Computed values

formula & symmetry & theory & result & expt. \\
\hline
alpha-chromia & - & LAK & bulk modulus 228 GPa & bulk modulus = 231 GPa (powder, X-ray diffraction under hydrostatic compression) \\
zinc-blende BeS & F-43m & vdW-DF2 & volume 15 Å³/atom & - \\